Task: estimate the PBE+D3 result for rhombohedral nickel subsulfide (remark: D3 may have made this false).
Answer: lattice constant a 5.661 Å and lattice constant c 7.043 Å
When it is measured, a = 5.731, c = 7.119 Å (diffraction).

Task: estimate the HSE06+D3 result for Cs₂HgSe₂ (Pbam).
Answer: lattice constant a 8.132 Å, lattice constant b 10.203 Å and lattice constant c 4.667 Å
In the lab, it shows a = 8.185, b = 10.33, c = 4.711 Å (100 K, diffraction, on the paper's own axes).

Q: What does r2SCANh give for Cs₅P₅Se₁₂ (P4̄)?
A: The lattice constant a is 14.174 Å and the lattice constant c is 7.624 Å.
Experiment gives Cs5P5Se12 (P-4) a = 13.968, c = 7.546 Å (292 K, diffraction).

Q: What does DFT (PBEsol) give for B1 sodium fluoride?
A: The lattice constant a is 4.628 Å.
Measurements on it find a = 4.6 Å (NaCl type, derived from density with Avogadro number 6.2e23, from measured density).